Simulation summary

Calculations on Ca10(PO4)6Se (P-3) with r2SCAN yield an atomic volume of 13.0 Å3/atom. Experiment gives Ca10(PO4)6Se (P-3) a volume of 13.04 Å³/atom (diffraction).